- cubic MnCo2Sn (space group Fm-3m), +3% (001) biaxial strain, out-of-plane dimension fixed: HSE06 computed VBM–CBM gap 0.00 eV
- Hf3Al2B4 (space group R32), -1.6% uniaxial strain along [1-100]: r²SCAN cell volume per atom 12.3 Å3/atom
- Ag3CuAl2 (space group P3m1): r2SCAN-L DOS near EF (about ±0.2 eV) 0.262 states/eV per atom
- monoclinic BaSrH3I (space group C2/m), lattice parameters set to BaSrH3Br values: PBEsol static dielectric constant 10.4
- Pb3SnSe3Te (space group R3m): GFN1-xTB (tight binding) cell volume per atom 25.9 Å3/atom
- orthorhombic MgZnSiS4 (space group Imma): HSE06 (remark: doubtful: it includes the strain energy of another functional's geometry) energy of mixing ΔE_mix (reference states: Mg2SiS4 and Zn2SiS4, both in space group Fd-3m) 1.918 meV atom⁻¹
- hexagonal Ni3Sn: WC DOS near EF (about ±0.2 eV) 0.605 states/eV per atom
- rhombohedral Ag2PtF6 (space group R-3): LDA (remark: doubtful: it relaxed to a cell whose proportions differ from the given one's by over 8%; without LO-TO splitting) highest Γ-point phonon frequency 574 cm⁻¹
- hexagonal CaLu3 (space group P-6m2): r²SCAN (remark: doubtful) phonon resistivity ρph perpendicular to c at T = 300 K 112.0 μΩ cm, 300 K lattice-scattering resistivity along c 224.6 μΩ cm, electron-phonon coupling constant λ 0.334, electron mean free path at 300 K 2.594 nm
- Cs2TlInI4 (space group P2/m): HSE06 lowest ω_opt(Γ) (< 0 if imaginary) 15.28 cm⁻¹
- In2Al3GaAs4P2 (space group Cm), at 1 GPa: LDA cell volume per atom 22.8 Å3/atom
- rhombohedral Sb2Se2Te (space group R-3m), shear strain of +4.5% between the [11-20] and [0001] directions: HSE06+D3 nearest-neighbor distance averaged over all atoms 2.843 Å, shortest Se–neighbor distance in the first coordination shell 2.776 Å, largest Se–ligand distance in the first coordination shell 2.793 Å
- tetragonal MgSc2CSb (space group P4/mmm): r²SCAN lowest ω_opt(Γ) (< 0 if imaginary) 130.0 cm⁻¹, phonon resistivity ρph perpendicular to c at T = 300 K 36.63 μΩ cm, 300 K lattice-scattering resistivity along c 37.26 μΩ cm, electron-phonon coupling constant λ 0.332, electron mean free path at 300 K 5.799 nm
- rhombohedral Y2AsTe (space group R3m): r²SCAN calculated density 5.814 g cm⁻³, nearest-neighbor distance averaged over all atoms 2.930 Å, unit-cell edge length a 4.145 Å, lattice constant c 21.91 Å, ⟨dNN⟩ (Y site, 6-fold coordination) 3.017 Å
- rhombohedral SnGeO3 (space group R3): HLE16 conduction-band effective mass 0.95 m_0
- rhombohedral Rb4ZnP2 (space group R-3m): HSE06 computed VBM–CBM gap 1.36 eV
- cubic MoSnO4 (space group P213): PBEsol enthalpy of formation -1.80 eV atom⁻¹
- NbIr2Cu (space group I4/mmm): PET-OMat-S (machine-learned potential) Hill shear modulus 98.58 GPa, aggregate Young's modulus Y (VRH) 260.9 GPa, c11 330.6 GPa, c12 180.3 GPa, c13 214.2 GPa, c33 339.8 GPa
- rhombohedral HgZnTe2 (space group R3m): HSE06 cell volume per atom 32.1 Å3/atom
- orthorhombic CsPbBr3 (space group Pnma), +2.4% uniaxial strain along [100]: LDA cell volume per atom 34.5 Å3/atom; vs measured: unstrained CsPbBr3 (Pnma): volume = 39.83 Å³/atom (diffraction)
- SrTiN2 (space group R-3m): PBEsol bulk elastic modulus 173 GPa
- rhombohedral SrCrF6 (space group R-3): MVS largest local spin magnetic moment μ_spin 2.011 μB
- Co2TaAl3 (space group Cmmm): r²SCAN enthalpy of formation -0.20 eV atom⁻¹
- monoclinic ScSbO4 (space group P21/c): r²SCAN (remark: without LO-TO splitting) highest Γ-point phonon frequency 776 cm⁻¹